First-principles data

When a (100)-oriented surface of orthorhombic ZrPtSi2 in #31 (8.1 Å film) is calculated with r²SCAN, the workfunction is 4.15 eV.
We ran PBEsol on the C_i⁰ defect in tetragonal WMo5 in #123 (24-atom cell, Mo-rich) and found that its formation energy is 1.77 eV.
We ran HSEsol on a (010)-cut slab of CaF2 (about 7 Å thick) and found that its calculated Eg^dir is 8.458 eV.
When the (11-20) surface of Y2ScInN4 in R-3m (5.0 Å film) is calculated with LDA, the calculated Eg^dir is 0.290 eV.
When a (100)-oriented surface of tetragonal Y3Au2 in #127 (12.1 Å film) is calculated with PW91 (remark: doubtful: it includes the strain energy of another functional's geometry), the surface energy σ is 1.12 J/m^2.
We ran PET-OMat-S (machine-learned potential) on orthorhombic InGa2P2As in #44 and found that its lowest zone-center optical phonon frequency (negative if imaginary) is 63.95 cm⁻¹.
When CuAu-I-type IrMn is calculated with PBE, the cell length a is 2.711 Å and the lattice parameter c is 3.613 Å. Experiment gives it a = 2.726, c = 3.643 Å (diffraction).
We ran PBEsol on monoclinic ordered Sn0.5Si0.5O2 in #5 and found that its average volume per atom is 17.8 Å3/atom.
We ran LDA on a (10-10)-oriented surface of hexagonal ZrMo2N3 in #182 (4.3 Å film) and found that its surface energy σ is 2.70 J/m^2.
When a (001) film of NiH (about 9 Å thick) is calculated with LDA (remark: doubtful), the DOS within ~0.2 eV of EF is 0.525 states/eV per atom.
We ran PBEsol on the (001) surface of TaNb4N5 in I4/m (4.3 Å film) and found that its surface energy σ is 1.34 J/m^2.
We ran PBEsol on MgCd4SSe4 in Imm2 (remark: without LO-TO splitting) and found that its highest-frequency Γ mode without LO–TO splitting is 328 cm⁻¹.
When P substituting for Si (site 6 of 8) in GeSi4 in Cm (1 in 24) is calculated with r²SCAN, the b lattice parameter is 3.870 Å, the lattice parameter c is 9.463 Å, the mean distance between the dopant and its 4 nearest neighbours is 2.358 Å and the ΔV_atom/V_atom is -0.781 %.
When a (11-20)-oriented surface of trigonal Na2PdC2 in #164 (6.7 Å film) is calculated with PBE, the ionization potential (IP) is 3.96 eV.
We ran PBE on the (100) surface of B2Te5 in I4/m (16.0 Å film) and found that its ionization potential (IP) is 4.98 eV.
We ran PW91 on Y2AlSi2 in Immm and found that its DOS within ~0.4 eV of EF is 0.434 states/eV per atom.